crystal  symmetry  case  theory  remark  result  experiment
trigonal V<sub>2</sub>W<sub>3</sub>CN<sub>4</sub>  P3m1  neutral vanadium on the tungsten site (site 3 of 3), 40 atoms per supercell  HSE06 hybrid DFT  doubtful: the average over energy may be far from the value at the Fermi level itself, and can even change the other way  density of states within about 0.4 eV of the Fermi energy 0.316 states/eV per atom  -
cubic Sr<sub>2</sub>RuH<sub>6</sub>  Fm-3m  -  DFT-LDA  -  formation enthalpy -0.9 eV per atom  -
triclinic InClBr<sub>2</sub>  P1  iodine atom occupying a chlorine lattice site (site 2 of 2), 1 in every 8 substituted  rVV10  -  substitutional energy 0.6 eV  -
rhombohedral Al<sub>8</sub>C<sub>3</sub>N<sub>4</sub>  R-3m  fluorine atom occupying a nitrogen lattice site (site 2 of 2), 1 in every 12 substituted  r²SCAN+D4  -  substitutional energy 0.7 eV  -
tetragonal CoPtCu  I4mm  (100) facet, 6.7 Å thick film  HSE06 hybrid DFT  -  calculated bandgap energy 0.0 eV  -
rhombohedral VSe<sub>2</sub>  R3m  two-dimensional crystal, 2-layer  rVV10  -  E<sub>vac</sub> − E<sub>F</sub> 5.4 eV  VSe2 (P-3m1): work function 5 eV (film, 1 layer, 300 K, synchrotron photoemission)
Ga12Sn3Sb6Te2S  Fmm2  -  DFT (PBEsol)  -  K<sub>0</sub> 47 GPa  -
Cu7Al3  C2/m  (110) surface, 3.6 Å film  HSE06 hybrid DFT  -  density of states within about 0.2 eV of the Fermi energy 0.357 states/eV per atom  -
cubic CaLaAuGe  F-43m  -  DFT (PBEsol)  -  density of states within about 0.4 eV of the Fermi energy 0.330 states/eV per atom  -
Fe2Co2Ni  I4mm  -  PET-OMat-S (machine-learned potential)  -  formation enthalpy 0.0 eV per atom  -
orthorhombic Ta<sub>4</sub>Ga<sub>2</sub>N  Pbam  (100) facet, 3.6 Å thick film  HSE06 hybrid DFT  -  E<sub>vac</sub> − E<sub>F</sub> 4.2 eV  -
ThLi₂Br₆  P-31m, No. 162  atomically thin sheet, 1L nanosheet  r²SCAN+rVV10+SOC  -  electron affinity χ 3.4 eV  -
orthorhombic CsAu<sub>2</sub>P  Cmcm  (010) facet, 21.6 Å thick film  r2SCAN meta-GGA  -  ionization potential (IP) 3.2 eV  -
monoclinic KAgF<sub>5</sub>  C2/m  (100) facet, 12.7 Å thick film  HSE06 hybrid DFT  -  calculated bandgap energy 0.0 eV  -
orthorhombic Hf<sub>6</sub>Fe<sub>5</sub>Co  Immm  -  PBEsol+DMFT  -  largest long-lived d-shell local moment in the paramagnetic state 0.461 μB; largest equal-time local magnetic moment of any d shell 1.654 μB; quasi-particle mass in units of the bare band mass 1.531  -
trigonal Cu<sub>2</sub>InGaO<sub>4</sub>  P-3m1  neutral copper vacancy, 32 atoms per supercell  r2SCAN meta-GGA  -  avg. 1NN radial relaxation around the defect (+ outward, − inward) 0.063 Å; maximum change in position of a host atom 0.082 Å  -
W8Cr  I4/mmm  neutral Cr-on-W antisite (14-fold site), 27-atom cell  r2SCAN meta-GGA  -  avg. 1NN radial relaxation around the defect (+ outward, − inward) -0.018 Å; maximum change in position of a host atom 0.028 Å  -
monoclinic K<sub>4</sub>SnPbSe<sub>2</sub>Te<sub>2</sub>  Pm  -  DD-r²SCANH  -  calculated bandgap energy 1.9 eV  -
monoclinic CsKI<sub>2</sub>O<sub>6</sub>  Pm  -  SOGGA  -  S-wave velocity of the polycrystalline material 1.802 km s⁻¹; elastic Debye temperature θ<sub>D</sub> 226.9 K  -
triclinic Sc<sub>5</sub>GeTe<sub>5</sub>  P-1  bromine atom occupying a tellurium lattice site (site 3 of 3), 1 in every 15 substituted  r2SCAN meta-GGA  -  unit-cell parameter a 5.791 Å; b-axis lattice constant 7.099 Å; c lattice constant 8.182 Å; mean dopant-site bond length (CN = 5) 3.015 Å; change in average atomic volume -0.506 %  -
trigonal PdFeTe<sub>2</sub>  P-3m1  -  PET-OMat-S (machine-learned potential)  -  formation enthalpy -0.1 eV per atom  -
CoAu<sub>2</sub>Zn<sub>5</sub>  -  slab cut parallel to the (100) plane, ca. 8 Å thick, in the ordered crystal's own setting, outermost Au sites occupied by Pt  DFT (PBEsol)  -  average nearest-neighbour interatomic distance 2.504 Å; height difference Δz between the highest and lowest atoms 6.133 Å; d<sub>NN</sub> between a substituted site and the rest of the film 2.557 Å  -
chalcopyrite CuGaS<sub>2</sub>  -  titanium atom occupying a gallium lattice site, x_Ti = 6.25%  HSE06 hybrid DFT  -  calculated largest gap near E<sub>F</sub> 2.112 eV; calculated HOMO-LUMO energy gap ΔE<sub>HL</sub> 2.112 eV; net magnetic moment of the simulation cell (spin only) 1 μB; largest local magnetic moment (spin contribution) 0.830 μB  undoped CuGaS2 (I-42d): band gap 2.53 eV
CaF2-type PtAl<sub>2</sub>  -  lutetium atom occupying a platinum lattice site, 1 in every 16 substituted  PET-OMAD-S (machine-learned potential)  -  substitutional energy 2.9 eV  -